Simulation summary

At the r2SCAN meta-GGA level, Tl2CuRhF6 (space group Fm-3m) shows a volume per atom of 14.4 Å^3/atom.
Measurements on CrVO4 (Cmcm) find a volume of 11.38 Å³/atom (diffraction). According to r²SCAN+U, CrVO4 (space group Pmn21) has a volume per atom of 9.9 Å^3/atom.